First-principles data

compound	space group	case	theory	remark	result	lab value
Lu2C3N6	R-3c	-0.8% uniaxial strain along [1-100]	r2SCAN	-	lattice constant c 29.48 Å; density 4.684 g/cm³; mean distance to the nearest neighbour 1.413 Å; shortest distance from N to its first shell of neighbours 1.221 Å; longest distance from N to its first shell of neighbours 1.221 Å; mean transverse strain 0.264 %	unstrained Lu2C3N6 (R-3c): a = 6.267, c = 29.367 Å (293 K, diffraction)
RbNa2AgO2	Pnnm	-	mBJ	-	electron effective mass 0.99 electron masses	-
Hf2SnTe3H6	Cm	-	PBEsol	-	density of states within about 0.4 eV of the Fermi level 0.333 states/eV per atom	-
Ta3In	P4/mmm	+2.4% biaxial strain in the (100) plane	HISS+SOC	-	calculated band gap 0.00 eV	-
RuIr5	Cmmm	-	HSE06	-	volume 13.8 Å³ per atom	-
RuGa2Al6	P-62m	-	PBEsol	-	bulk modulus 98 GPa	-
SnPb	P4/mmm	-	PET-OMAD-S (machine-learned potential)	-	bulk modulus 48 GPa	-
Ti3TaIn2	P-3m1	-	optPBE-vdW	-	volume 18.6 Å³ per atom	-
ZnPt2Si2	C2/m	on the lattice of MgPt2Si2	r2SCAN+SOC	-	density of states within about 0.2 eV of the Fermi level 0.328 states/eV per atom	-
TiFeNiAl	F-43m	+4.5% biaxial strain in the (001) plane	EAM (force field)	without LO-TO splitting	highest zone-center phonon 291 cm⁻¹	-
LiIrSe2	P-3m1	-	PBEsol	doubtful	static dielectric constant 20.0	-
AgInTe2	I-42d	+0.75% uniaxial strain along [110]	PBEsol	-	energy relative to the unstrained cell 0.234 meV/atom; uniaxial stress, positive in tension 0.301 GPa	-